First-principles data

According to r²SCAN, Ca₃Pd₂ (space group #148) has an incompressibility of 41 GPa. At the r²SCAN level, Sc₃TaPt₁₂ (space group #123) shows an incompressibility of 232 GPa. At the r²SCAN level, ErAu₃Al₇ (space group #167) shows an incompressibility of 115 GPa. At the r2SCAN+rVV10 level, aluminum thiophosphate (space group #23) shows an incompressibility of 17 GPa. At the r²SCAN level, ZrTiO4 (space group P21212) shows an incompressibility of 208 GPa. Experimentally, ZrTiO4 (columbite-type (alpha-PbO2), disordered cations, Pbcn) has a bulk modulus of 144 GPa (ceramic, 300 K, high-pressure x-ray diffraction). At the r2SCAN+rVV10 level, As2S5 (space group C2/c) shows an incompressibility of 16 GPa. At the r²SCAN level, Mg₂Ir₂Zn (space group #71) shows an incompressibility of 124 GPa. According to r²SCAN, Ca₆In₅Bi (space group #65) has an incompressibility of 37 GPa. According to r²SCAN, SrRuTaO6 (space group P312) has an incompressibility of 104 GPa. According to r²SCAN, Ag2CuAsO4 (space group P1) has an incompressibility of 77 GPa. According to r²SCAN, Ta₂Fe₃Ga (space group #194) has an incompressibility of 188 GPa. According to r²SCAN, Hf₂VFe₃ (space group #166) has an incompressibility of 134 GPa.